PET-OMat-S (machine-learned potential) gives orthorhombic Pd1 Pt1 Si2 (space group Pmn2_1) (-2% biaxial strain in the (001) plane) a cell volume per atom of 14.9 Å³/atom.

GFN1-xTB (tight binding) predicts that orthorhombic ordered Zr0.25Ti0.75O2 (space group C222) (+2.4% biaxial strain in the (100) plane) has a strain energy of 7.265 meV per atom and an average in-plane stress (σxx + σyy)/2 (tensile > 0) of 4.370 GPa.

DFT (LDA) gives rock-salt mercury(II) sulfide (space group Fm-3m) a computed band-gap energy of 0.00 eV. In experiments on HgS (trigonal), the band gap is 2.0 eV (approximate value).

DFT-r2SCAN predicts that hexagonal Cs3 F8 V1 (space group P6_3mc) has a magnetic moment per atom of 0.00 μ_B/atom.

r²SCAN+rVV10 predicts that tetragonal Cd1 Sn1 Te2 (space group P4mm) has a cell volume per atom of 32.8 Å³/atom.

GFN1-xTB (tight binding) gives SnSi3C4 (space group P3m1) a cell volume per atom of 11.8 Å³/atom.

PET-OMat-S (machine-learned potential) gives tetragonal Cu1 Ga8 Y2 (space group P4/mmm) a formation energy of -0.41 eV per atom.

PET-MAD-S 1.6 (machine-learned potential) predicts that Cs2Ag2TiSe4 (space group P42/mcm) (remark: without LO-TO splitting) has an ω_max(Γ) of 321 cm^-1.

revPBE gives RbNbS3 (space group Amm2) (remark: doubtful: the gap is so narrow that the bands may be crossed or inverted) a computed smallest valence-to-conduction band gap at the same k-point of 1.063 eV.

PW91 predicts that rhombohedral ordered InGa0.5Al0.5O3 (space group R3) (remark: doubtful) has a directional harmonic mean hole mass ⟨1/mh*⟩⁻¹ of 1.947 m0.

DFT-PBE gives orthorhombic B3 Rh1 V3 (space group Cmcm) a magnetic moment per atom of 0.00 μ_B/atom.

DFT-PBE gives rhombohedral ordered Sn0.375Si0.625 (space group R3m) (-1% biaxial strain in the (0001) plane) a strain energy of 2.309 meV per atom and an average in-plane stress (σxx + σyy)/2 (tensile > 0) of -1.453 GPa.

DFT-r2SCAN predicts that orthorhombic nickel diantimonide (space group Pnnm) (+0.8% biaxial strain in the (010) plane) has a density of electronic states g(E) within roughly 0.2 eV on either side of the Fermi level of 0.387 states/eV per atom, a strain energy of 1.755 meV per atom and an average in-plane stress (σxx + σyy)/2 (tensile > 0) of 1.581 GPa.

PET-OMAD-S (machine-learned potential) gives tetragonal As1 In5 N2 P2 (space group I-4m2) (+1% biaxial strain in the (001) plane) a cell volume per atom of 21.7 Å³/atom.

PBE+D3(BJ) predicts that rhombohedral Ag1 Bi1 Br4 (space group R-3m) has a formation energy of -0.54 eV per atom.

DFT (LDA) predicts that Ti (space group P6/mmm) (+1.6% biaxial strain in the (11-20) plane) has a cell volume per atom of 16.2 Å³/atom. Experiment gives unstrained Ti (P63/mmc) a volume of 17.66 Å³/atom (diffraction).